Calculated properties

With r2SCAN's bands fitted to HSE06's (with spin-orbit coupling), we obtain for TlSnSe3 (P-1) a band gap used in the calculation (HSE06 with spin-orbit coupling) of 1.24 eV.

Calculations on N4SnSr4 (No. 2) with r2SCAN+U yield an enthalpy of formation of -0.69 eV/atom.

With HSE06 hybrid DFT, we obtain for BaNaSbSe3 (No. 14) a net spin moment of 0.00 μB per atom.

In experiments on Ba2InTe5Y (Cmc21), the band gap is 1.36 eV (powder, diffuse reflectance). With HSE06 hybrid DFT, we obtain for Ba2InTe5Y (No. 36) a computed minimum direct band gap of 1.45 eV.